layered LiCoO2 (R-3m); HSE06+D3; bulk modulus: 181 GPa [measured: bulk modulus = 149 GPa (powder, high-pressure X-ray diffraction)]
monoclinic As₂Te₃; r²SCAN0; bulk modulus: 17 GPa [measured: bulk modulus = 24 GPa (powder, high-pressure X-ray diffraction)]